compound; symmetry; functional; volume per atom [Å3/atom]; measured
iron silicide (Fe5Si3); P63/mcm; DFT-r2SCAN; 11.4; volume 11.58 Å³/atom (diffraction)
lanthanum molybdenum oxide (LaMoO4); Cmc21; DFT-r2SCAN; 13.3; -
Sn2RuSc3LaSr; Pnma; DFT-r2SCAN; 27.1; -
calcium aluminum tin nitride (CaAlSnN3); Cc; DFT-HSE06; 14.0; -
NaB4C2N3; C2/c; DFT-r2SCAN; 11.6; -
Ca3BiI3; P21/m; r2SCAN+rVV10; 37.6; -
La2SiO5; C2/c; DFT-r2SCAN; 15.4; -
nickel aluminum silicide (NiAlSi); P3m1; DFT-r2SCAN; 13.8; -
TiSi2O6; C2; DFT-HSE06; 14.9; -
strontium bismuth copper sulfide (SrBiCuS3); Cmcm; DFT-r2SCAN; 22.7; -
copper platinum oxide (Cu6PtO8); C2/m; DFT-r2SCAN; 11.9; -
tungsten oxide (WO3); P63; DFT-r2SCAN; 14.9; WO3 (P21/c): volume 13.22 Å³/atom (diffraction)
barium boride (Ba13B66); P4/mmm; r2SCAN+rVV10; 12.1; -
RbNaAgSeCl; Cmc21; optB86b-vdW; 27.6; -
Os3AsP5; Pmn21; r2SCAN+rVV10; 15.1; -
rubidium zirconium nitride (RbZr2N3); P-3m1; DFT-r2SCAN; 14.8; -